Calculated properties

formula & symmetry & system & functional & result & measured \\
\hline
intermetallic RuRhCo & No. 25 & - & PBEsol & unit-cell edge length a 2.631 Å; b-axis lattice constant 3.644 Å; c 7.819 Å; D$_{calc}$ 11.65 g/cm3; average nearest-neighbour interatomic distance 2.561 Å; average distance from Ru to its 12 nearest neighbors 2.613 Å & - \\
scandium(III) nitride (ScN) & No. 136 & - & r2SCAN & mean atomic volume 15 A^3/atom & ScN (Fm-3m): volume = 10.94 Å³/atom (diffraction) \\
intermetallic Nb$_5$V$_5$Pd$_2$ & No. 51 & 2/2 SL & r2SCAN & average distance from Nb to its 8 nearest neighbors 2.785 Å & - \\
intermetallic MnCo$_2$Sn & No. 123 & - & PBEsol & formation energy 0.0 eV atom⁻¹ & MnCo2Sn (Fm-3m): formation enthalpy = -62.41 kJ/mol (powder, 298 K, high-temperature direct synthesis calorimetry) \\